DFT results

We ran SevenNet-0 (machine-learned potential) on tetragonal BaCoSnSe4 (I-4, #82) and found that its enthalpy of formation is -0.77 eV atom⁻¹. When tetragonal ordered Sn0.5Ge0.5S (P4/mmm, #123) is calculated with GGA-PBE, the K0 is 58 GPa. We ran SevenNet-l3i5 (machine-learned potential) on rhombohedral Ta2NbN3 (R32, #155) (+0.8% biaxial strain in the (10-10) plane) (remark: without LO-TO splitting) and found that its ω_max(Γ) is 555 cm^-1. We ran PET-MAD-S 1.6 (machine-learned potential) on tetragonal ordered Sn0.2Si0.8C (I-4m2, #119) (+1.5% biaxial strain in the (100) plane) and found that its V/N is 11.7 Å^3/atom. When hexagonal CoFe (P-6m2, #187) is calculated with GGA-PBEsol, the V/N is 9.8 Å^3/atom. As measured, CoFe (Pm-3m) has a volume of 11.66 Å³/atom (diffraction). We ran r²SCAN+rVV10 on trigonal ZnGe2HfO5 (P3m1, #156) and found that its K0 is 55 GPa. When monoclinic Pb7SSe3Te3 (Cm, #8) (+3% shear strain between [100] and [010]) is calculated with r²SCAN (remark: doubtful: the cells may differ in a second way, such as a distortion that only some of them made, so their differences needn't come from the stated change), the strain-induced change in total energy is -1.481 meV atom⁻¹ and the τ_shear is 0.330 GPa. We ran GGA-PBE on orthorhombic Pd5AuSn2 (Amm2, #38) (at 12 GPa) and found that its DOS within ~0.2 eV of EF is 0.341 states/eV per atom. When MoWO5 (I4mm) (at 9 GPa) is calculated with r²SCAN+SOC, the V/N is 16.5 Å^3/atom. We ran PET-OMat-S (machine-learned potential) on Sc2AlBN4 (Pm) and found that its V/N is 10.1 Å^3/atom. We ran DFT-LDA on trigonal ordered AlP0.5As0.5 (P3m1, #156) (+1.5% uniaxial strain along [11-20]) and found that its V/N is 21.3 Å^3/atom. When hexagonal LaInGa (P-6m2, #187) (-1.5% biaxial strain in the (10-10) plane) is calculated with PBE+D3(BJ), the DOS within ~0.2 eV of EF is 0.527 states/eV per atom and the ⟨vF⟩ is 5.348 10⁵ m/s. We ran rev-vdW-DF2 on rhombohedral PbSiAs2 (R3m, #160) and found that its DOS within ~0.2 eV of EF is 0.146 states/eV per atom. When trigonal ordered Cd0.5Hg0.5Te (P3m1, #156) (+1.5% biaxial strain in the (0001) plane) is calculated with PET-MAD-S 1.6+D3(BJ) (machine-learned potential), the lowest zone-center optical phonon frequency (negative if imaginary) is 24.66 cm^-1. We ran MACE-MPA-0 (machine-learned potential) on MgInGaO4 (Imma) and found that its Hill-averaged shear modulus GH is 65.42 GPa, its polycrystalline Young's modulus (Hill) is 170.2 GPa, its ν (Hill average) is 0.301, its isotropic aggregate VP is 6.521 km/s, its speed of sound (shear waves, polycrystal) is 3.478 km/s and its Debye characteristic temperature from elastic data is 505.7 K. When orthorhombic LaMnO3 (+1.6% biaxial strain in the (001) plane, other dimensions held) is calculated with SevenNet-l3i5 (machine-learned potential), the strain-induced change in total energy is 5.369 meV atom⁻¹ and the mean in-plane stress σ∥ (positive = tensile) is 4.086 GPa.